DFT results

CaCu3O4 in Cmmm, -1.5% uniaxial strain along [010] by GGA-PBEsol → net spin moment 0.0 Bohr magnetons per atom
CoRuSi in P4/nmm, No. 129, +3% biaxial strain in (001), no Poisson relaxation by r²SCAN → net spin moment 0.6 Bohr magnetons per atom
Pb5S2Se2Te in C2/m, -2.25% uniaxial strain along [010] by r²SCAN → cell volume per atom 29 Å^3/atom
Kr in Fm-3m by DFT-LDA → cell volume per atom 38 Å^3/atom
Co₂LiZr₂ in Immm, No. 71 by MS2 (remark: doubtful: the average over energy may be far from the value at the Fermi level itself, and can even change the other way) → DOS within ~0.2 eV of EF 0.771 states/eV per atom
Mg₂Se₂Sn₃Te₃ in Immm, No. 71, (001) in-plane biaxial strain of +1.5% by r²SCAN → cell volume per atom 29 Å^3/atom
K3Ag3SbAs in R3m by r²SCAN+SOC → calculated bandgap 1.3 eV
F₈Mg₂NiSr in P2/m, No. 10, ↑↑↓ spin order by DFT-LDA → net spin moment 0.1 Bohr magnetons per atom
In2AlSb3 in Cmmm by r²SCAN (remark: doubtful: the cells may differ in a second way, such as a distortion that only some of them made, so their differences needn't come from the stated change) → DOS within ~0.4 eV of EF 0.516 states/eV per atom
Sc2HfTiRu2Co2 in P4mm by GGA-PBEsol → cell volume per atom 15 Å^3/atom
C₁₀H₂₂MgN₄O₁₆P₄ in P-1, No. 2, at p = 2 GPa by r²SCANh → calculated direct gap Eg,dir 5.474 eV
O₆SnTa₂ in C2/m, No. 12, (001) in-plane biaxial strain of -0.8% by r²SCAN+rVV10 → calculated bandgap 2.5 eV
C₃GaGe₂NSi in Pm, No. 6 by HSE06+BSE → n_BSE(589 nm) 2.714
C₇H₁₃Cl₂N in P2₁2₁2₁, No. 19, at p = 2 GPa by r²SCAN+D3(BJ) (remark: without LO-TO splitting) → highest phonon wavenumber at q = 0 (without LO–TO splitting) 3161 cm⁻¹
tetragonal SrZrO3 in I4/mcm by rigid-ion Morse (force field) → cell volume per atom 14 Å^3/atom [observed: SrZrO3 (Pnma): volume = 13.79 Å³/atom (diffraction)]
ErO₂Pt in R-3m, No. 166 by GGA-PBEsol (remark: doubtful) → DOS within ~0.2 eV of EF 1.009 states/eV per atom, average electron speed at the Fermi level 1.712 10⁵ m/s, spin polarization near the Fermi level -64.08 %
CdMnTe₂ in Cm, No. 8, (001) in-plane biaxial strain of +2% by HSE → largest local spin magnetic moment μ_spin 4.487 μ_B
C₄H₆Cl₁₀Si₄ in P-1, No. 2 by DD-RSH-CAM → calculated bandgap 8.5 eV
Ag₂NbO₆Ta in R3, No. 146 by r²SCAN → E_f -2.2 eV/atom
In2Al5Sb6As in R3m, -4.5% biaxial strain in the (0001) plane, other dimensions held by HSE → calculated bandgap 0.7 eV
ReRu₂Y₂ in Immm, No. 71 by HSE12 → cell volume per atom 20 Å^3/atom
AlRuTi in Amm2, No. 38, uniaxially strained by -1.5% along [001] by rev-vdW-DF2 → DOS within ~0.4 eV of EF 1.034 states/eV per atom, strain-induced change in total energy 2.180 meV atom⁻¹, σ (uniaxial, tension positive) -2.848 GPa
RuCo3 in P4/mmm, on the lattice of FeCo3 by MGGAC → DOS within ~0.2 eV of EF 0.801 states/eV per atom, spin polarization near the Fermi level -46.67 %, largest local spin magnetic moment μ_spin 2.160 μ_B
MgPb2Sn2Se5 in R3m by revTPSS → DOS within ~0.2 eV of EF 0.018 states/eV per atom
AuCN in P6mm by HSE06+BSE → reflectance at 589 nm 21.97 %, refractive index at 589 nm 2.764
MoTi in C2/m, No. 12 by vdW-DF → DOS within ~0.2 eV of EF 1.331 states/eV per atom
Be₂Cd₃STe₄ in Cm, No. 8, +1.5% shear, axes [010] and [100] by HSE → CBM effective mass 0.17 m_0
Hf₆NO in R-3, No. 148, at p = 6 GPa by TM → DOS within ~0.2 eV of EF 0.461 states/eV per atom
Ba2PdS in R-3m, on the lattice of Ba2PdSe by rMS-RPBEl → calculated bandgap 1.2 eV
VZrPt2S8 in P3m1, at 0.5 GPa by r²SCAN+D3(BJ) → DOS within ~0.4 eV of EF 0.269 states/eV per atom, spin polarization near the Fermi level 68.09 %, largest local spin magnetic moment μ_spin 1.398 μ_B
BaPtP6 in C2/m by GGA-PBEsol → E_f -0.5 eV/atom
cadmium tin diarsenide in Ama2, No. 40, (001) in-plane biaxial strain of -1.5% by GGA-PBEsol → calculated bandgap 0.0 eV [observed: unstrained CdSnAs2 (I-42d): band gap = 0.26 eV]